Computed values

[PET-MAD-S 1.6 (machine-learned potential)] BaRh2AsP (I4mm): softest optical mode frequency at q = 0 (negative if unstable) = 73.86 cm-1
[GGA-PBEsol] fcc Ti: volume per atom = 16.6 Å³/atom; vs experiment: Ti (P63/mmc): volume 17.66 Å³/atom (diffraction)